rigid-ion Morse (force field) run on MgZn5O6 (space group R3, no. 146), +3% biaxial strain in the (10-10) plane, other dimensions held finished: strain energy = 18.67 meV/atom, mean biaxial stress (tension positive) = 7.993 GPa
PET-OMat-S (machine-learned potential) run on PtNi (space group R-3m, no. 166) finished: formation energy per atom = -0.07 eV per atom [measured: PtNi (P4/mmm): formation enthalpy -19 kJ/mol, or -0.096 eV/atom (298 K, calorimetry)]